First-principles data

crystal  space group  system  measured  functional  remark  result
Fe₄Co  R-3m  biaxially strained by -3.6% in the (0001) plane, cell otherwise fixed  -  rSCAN  doubtful  electronic DOS in a window of about ±0.2 eV centered on the Fermi energy 1.427 states/eV per atom
InAlO₃  R32  biaxially strained by -2.25% in the (11-20) plane, cell otherwise fixed  -  HSE06@PBE  -  calculated direct band gap 4.567 eV
Sr₂Lu₂Mn₄O₁₁  Cmmm  -  -  PBE+U  -  largest local magnetic moment (spin contribution) 3.830 μB
Cd₄Se₃Te  P3m1  +2.4% (0001) biaxial strain  -  HSE06  -  calculated direct band gap 0.990 eV
TaCuAl₂  I4/mmm  -  -  PBE  -  atomic volume 16 Å3/atom
beta-MgH₂  Pa-3  -  -  LDA  -  calculated direct band gap 3.235 eV
cubic LaAlO₃  -  -3% axial strain along [001] at fixed cross-section  unstrained LaAlO3 (perovskite): band gap = 5.6 eV (d-state bandgap)  MS2  -  calculated band gap 3.4 eV
ZrSnTe4  P-3m1  -  -  PET-MAD-S 1.6 (machine-learned potential)  doubtful: it includes the strain energy of another functional's geometry  formation energy from the elements -0.6 eV per atom
HgCd₃S₃Se  P3m1  -  -  PBEsol  -  harmonic mean of the directional hole effective masses 0.144 m_0; arithmetic mean of the Voigt and Reuss shear moduli 16.17 GPa; Young's modulus E in the Hill approximation 44.42 GPa; elastic stiffness c11 81.75 GPa; elastic stiffness c12 50.24 GPa
Cr₂Tl  I4/mmm  -  -  r2SCAN  without LO-TO splitting  maximum zone-center phonon frequency (no LO-TO splitting) 342 cm-1
Li₄Ag₂ZnGe  R3m  +0.75% [0001] uniaxial strain  -  PBE  -  electronic DOS in a window of about ±0.2 eV centered on the Fermi energy 0.260 states/eV per atom
Ti2PtPdSi4  Pm  at 10 GPa  -  WC  -  electronic DOS in a window of about ±0.2 eV centered on the Fermi energy 0.402 states/eV per atom
Sc₂InGaSe₆  R3  -  -  r2SCAN  -  atomic volume 24 Å3/atom
Pb₃SnTi₂O₉  P4/mmm  -  -  PBE0  -  calculated direct band gap 3.710 eV
Ga₂B₂N₃P  Pmm2  under an applied pressure of 8 GPa  -  vdW-DF-cx  -  electronic DOS in a window of about ±0.2 eV centered on the Fermi energy 0.187 states/eV per atom
Zr₆NiTe₂  P-62m  -  -  PBE  -  formation energy from the elements -0.6 eV per atom
Sr₂NbSnO₆  P4/mmm  -  -  BLYP  -  electronic DOS in a window of about ±0.2 eV centered on the Fermi energy 0.143 states/eV per atom
CdZnO₂  P3m1  -1% (0001) biaxial strain  -  PBEsol  -  frequency of the lowest Γ-point optical mode (negative values denote imaginary frequencies) 58.58 cm-1
Cd₅Zn₅S₂Te₈  Cm  biaxially strained by +2% in the (100) plane, cell otherwise fixed  -  PBEsol  doubtful: the gap is so narrow that the bands may be inverted  harmonic mean of the directional hole effective masses 0.164 m_0
TiO₂-II  Pbcn  -0.5% [001] uniaxial strain  -  PBEsol  -  frequency of the lowest Γ-point optical mode (negative values denote imaginary frequencies) 146.4 cm-1
WMoS3Se  -  sheet, -0.8% uniaxial strain in its plane, at right angles to a shortest lattice vector  -  GFN1-xTB (tight binding)  -  effective mass of electrons 0.55 m_0
AgNiAsBr  R3m  at 4.5 GPa  -  PW91  -  electronic DOS in a window of about ±0.2 eV centered on the Fermi energy 0.623 states/eV per atom; average band velocity magnitude at EF 3.405 10⁵ m/s
NaBiTi2O6  R3  at 4 GPa  Bi0.5Na0.5TiO3 (rhombohedral perovskite, R3c) at ambient pressure: band gap = 3.3 eV  LDA  -  calculated direct band gap 2.674 eV
Cr₃P  I-42m  -  Cr3P (I-4): formation enthalpy = -184 kJ/mol (give or take 0.017, at 298 K, from vapour pressures by Knudsen effusion)  PET-OMat-S (machine-learned potential)  -  formation energy from the elements -0.3 eV per atom